First-principles data

TiTa2C2 (space group R-3m)
functional: DFT (r2SCAN)
volume: 12.4 Å³/atom

Mn3NiN (space group I4/mcm)
functional: DFT (r2SCAN)
volume: 11.7 Å³/atom
lab value: Mn3NiN (Pm-3m): volume 11.74 Å³/atom (diffraction)